Simulation summary

Within HSE06@PBE, RbAlO2 [Fd-3m] is found to have a computed direct band gap of 5.108 eV.
anti-Ruddlesden-Popper Ba$_4$Sb$_2$O (under uniaxial strain of +3% in the [110] direction) was studied in r²SCAN, where its lattice parameter a equals 5.338 Å, its lattice parameter c equals 18.22 Å, its D$_{calc}$ equals 5.179 g/cm^3, its average nearest-neighbor distance equals 3.032 Å, its min. O–1NN distance equals 2.669 Å and its longest center-to-vertex distance in the O coordination polyhedron equals 2.669 Å. Experiment gives unstrained Ba4Sb2O (I4/mmm) a = 5.116, c = 17.946 Å (diffraction).